Computed values

Calculations on Ir5Co (space group C2/m, no. 12) (↑↑ spin arrangement) with rev-vdW-DF2 yield a magnetic moment of 0.1 μB per atom. With DFT (r2SCAN), we obtain for C26H12Br4FeO2S12 (space group C2/c, no. 15) (+1% equibiaxial strain in (001)) a magnetic moment of 0.1 μB per atom. Calculations on Ru4Co2PdNi (space group Amm2, no. 38) with DFT-PBEsol yield a magnetic moment of 0.4 μB per atom. Calculations on Fe2Ni12InGa (space group I4/mmm) with DFT-PBEsol yield a magnetic moment of 0.7 μB per atom. With DFT-PBEsol, we obtain for Nb3VAs4Te4 (space group C2, no. 5) (at 8 gigapascals) a magnetic moment of 0.0 μB per atom. Calculations on Co4N (space group Pm-3m) (at 16 GPa) with DFT-PBEsol yield a magnetic moment of 1.2 μB per atom. Calculations on GdPd2Ga3 (space group P6/mmm, no. 191) with DFT (r2SCAN) yield a magnetic moment of 1.2 μB per atom. Calculations on triiron boride (space group I-42m, no. 121) (-3.6% biaxial strain in (100), no Poisson relaxation) with MVS yield a magnetic moment of 1.7 μB per atom. Calculations on Ta2Mn2FeAl (space group Cmcm) with hybrid DFT (HSE06) yield a magnetic moment of 0.9 μB per atom. With hybrid DFT (HSE06), we obtain for Ag2Co8Ni (space group C2/m, no. 12) a magnetic moment of 1.5 μB per atom. Calculations on FePt3 (space group I4/mmm, no. 139) (+1.5% equibiaxial strain in (001)) with HSE12s yield a magnetic moment of 1.2 μB per atom. Experiment gives unstrained FePt3 (disordered fcc, Fm-3m) a saturation moment per atom of 1 μB (disordered by cold working, low temperature). Calculations on perovskite-type Mn4C (space group Pm-3m, no. 221) with MN15-L (remark: doubtful) yield a magnetic moment of 1.0 μB per atom. Calculations on Ca3Co2O6 (space group R-3c, no. 167) with hybrid DFT (HSE06) yield a magnetic moment of 0.4 μB per atom. Measurements on it find a saturation moment per atom of 0.4364 μB (Ca3Co2O6-type chain structure, magnetization). With DFT-PBEsol, we obtain for FeCu2 (space group P21/m) (+1.5% shear strain between [100] and [010]) (remark: not the ground state) a magnetic moment of 0.0 μB per atom. With N12, we obtain for Co2Ru4Ni6Cu3 (space group C2/m, no. 12) (ε_[010] = -0.75%, uniaxial) a magnetic moment of 0.1 μB per atom. Calculations on Ni2AuAl (space group F-43m) (on the lattice of Ni2AuSn) with DFT (r2SCAN) yield a magnetic moment of 0.0 μB per atom. With BEEF-vdW, we obtain for PbBi3Fe3TiO12 (space group R3, no. 146) a magnetic moment of 0.7 μB per atom. Calculations on Ca2FeO3Cl (space group P4/nmm, no. 129) (+2% biaxial strain in (001), no Poisson relaxation) with DFT-PBEsol yield a magnetic moment of 0.6 μB per atom. Calculations on VPd3 (space group P6_3/mmc, no. 194) with DFT-PBEsol yield a magnetic moment of 0.3 μB per atom. With LDA (VWN), we obtain for Ta2CrFeRu2 (space group C2/m, no. 12) a magnetic moment of 0.2 μB per atom. Calculations on Fe2PdMn6 (space group C2/m, no. 12) (+0.8% equibiaxial strain in (001)) with DFT (r2SCAN) (remark: not the ground state; doubtful) yield a magnetic moment of 0.3 μB per atom. With hybrid DFT (HSE06), we obtain for Sr2NiO4 (space group I4/mmm, no. 139) (ferromagnetic (101) sheets with alternating magnetization) a magnetic moment of 0.0 μB per atom. With TASK, we obtain for Rb2AgNiF6 (space group Fm-3m, no. 225) a magnetic moment of 0.1 μB per atom. Calculations on MoTe2F (space group R-3m, no. 166) (in the CrTe2F lattice) with DFT (r2SCAN) yield a magnetic moment of 0.5 μB per atom. With DFT-PBEsol, we obtain for W2Ir3Co3 (space group P-6m2, no. 187) (+1.5% biaxial strain in (11-20), no Poisson relaxation) a magnetic moment of 0.2 μB per atom. Calculations on chromium sesquioxide (space group Immm, no. 71) (collinear up-up-down state) with hybrid DFT (HSE06) yield a magnetic moment of 0.4 μB per atom. With DFT-PBEsol, we obtain for Ce2Ru2Al2C (space group C2/m) a magnetic moment of 0.1 μB per atom. Calculations on TiV2Mn (space group Fm-3m) (on the lattice of TiV2Mo) with MS0 (remark: doubtful) yield a magnetic moment of 0.7 μB per atom. With WC, we obtain for FeAlSn (space group I4mm, no. 107) a magnetic moment of 0.3 μB per atom. Calculations on Fe2Au3Ge (space group P6_3/mmc, no. 194) (in the Fe2Cu3Ge lattice) with DFT (r2SCAN) yield a magnetic moment of 0.9 μB per atom. Calculations on MgTiFe4 (space group F-43m, no. 216) (ε_[111] = -0.5%, uniaxial) with DFT (LDA) yield a magnetic moment of 0.8 μB per atom. With DFT-PBEsol, we obtain for HfTa2Fe3 (space group P4/mmm, no. 123) a magnetic moment of 0.3 μB per atom.